First-principles data

EAM (force field) predicts that Co₅NiCu (I4mm, no. 107) has a lowest optical phonon frequency at Γ (imaginary shown as negative) of 85.96 cm^-1. DFT (PBEsol) gives Ti₃Mo₅ (P4/mmm, no. 123) an average DOS within approximately ±0.2 eV of the Fermi level of 1.038 states/eV per atom, a shear modulus (VRH average) of 65.69 GPa, an isotropic Young's modulus in the Voigt–Reuss–Hill (VRH) scheme of 177.9 GPa, an elastic stiffness c11 of 356.9 GPa, an elastic stiffness c12 of 124.0 GPa and an elastic stiffness c13 of 138.1 GPa. r2SCAN meta-GGA gives Sr2PtAl (R3m) (+2.4% biaxial strain in the (0001) plane, other dimensions held) a mean nearest-neighbour (NN) spacing of 2.938 Å, a shortest Al–X distance (X in the first shell) of 2.563 Å and a longest Al bond length in the first coordination shell of 2.563 Å. HSE06 hybrid DFT predicts that ordered AlP₀.₅Sb₀.₅ (Ama2, no. 40) has a calculated band gap of 1.4 eV. DFT (PBEsol) gives bismuth iridate pyrochlore (under uniaxial strain of -1.6% in the [111] direction) an average DOS within approximately ±0.4 eV of the Fermi level of 0.337 states/eV per atom, a strain energy of 2.425 meV/atom and an applied uniaxial stress (σ > 0 for tension) of -3.861 GPa. DFT (PBEsol) predicts that Au₅Cu₃ (I4mm, no. 107) (at p = 2 GPa) has an atomic volume of 15 Å^3/atom. DFT (PBEsol) gives AmO₂ (americium dioxide) (I4₁/amd, no. 141) a net magnetization of 1.7 μ_B/atom. SCAN+rVV10 predicts that Zr₄MnCu (P4/mmm, no. 123) has an average DOS within approximately ±0.2 eV of the Fermi level of 0.805 states/eV per atom. PET-OMat-S (machine-learned potential) gives Pb₂Mg₆Se₄Te₃S (Fmm2, no. 42) a lowest optical phonon frequency at Γ (imaginary shown as negative) of 21.28 cm^-1. Measurements on RbN3 (I4/mcm) find a highest zone-centre phonon of 2008 cm⁻¹ (infrared). DFT (PBEsol) predicts that RbN₃ (rubidium azide) (R3̄m, no. 166) (remark: without LO-TO splitting) has a highest phonon wavenumber at q = 0 (without LO–TO splitting) of 2187 cm^-1. DFT (PBEsol) gives SrAl₂ZrO₆ (P4/mmm, no. 123) a direction-averaged hole mass mh (harmonic mean) of 0.793 m_0. LC-ωPBE gives InGa₃SbAs₃ (P1, no. 1) a calculated direct band gap of 5.044 eV. HSE06 hybrid DFT gives HfAsO₄F (C2/m, no. 12) a calculated direct band gap of 6.766 eV. Stillinger-Weber (force field) gives Zn₇Se₅Te₂ (R3m, no. 160) a lowest optical phonon frequency at Γ (imaginary shown as negative) of 27.98 cm^-1. DFT (PBEsol) predicts that Ti₆TaAl₅ (Cmmm, no. 65) has an E_form of -0.3 eV atom⁻¹. SCAN predicts that BaAl2Mn2O8 (P-3) has a max. atomic spin moment ms of 2.530 μB. PET-OMat-S (machine-learned potential) predicts that Ba2In2O5 (Ima2) (+1% biaxial strain in the (001) plane, other dimensions held) has a strain energy of 2.313 meV/atom and a ⟨σ∥⟩ (tension positive) of 2.040 GPa. HSE06 hybrid DFT predicts that AlInTeS₅ (P1, no. 1) has an effective mass of electrons of 0.80 m_0. WC gives FeSbTe (P2₁/c, no. 14) a calculated band gap of 0.5 eV. r2SCAN meta-GGA predicts that Ag₂CdSnSe₄ (Ama2, no. 40) has an atomic volume of 28 Å^3/atom. r²SCAN+SOC gives CuAuSn (I4/mmm, no. 139) an average DOS within approximately ±0.2 eV of the Fermi level of 0.289 states/eV per atom. SevenNet-l3i5 (machine-learned potential) gives TaAu6Ag (C2/m) (remark: without LO-TO splitting) a highest phonon wavenumber at q = 0 (without LO–TO splitting) of 141 cm^-1. HSE06 hybrid DFT predicts that HfZr3Si8 (Pm) has an average DOS within approximately ±0.4 eV of the Fermi level of 0.224 states/eV per atom. HSE06 hybrid DFT gives Li₃MgPd₄Zn₄ (Cm, no. 8) a calculated band gap of 0.0 eV.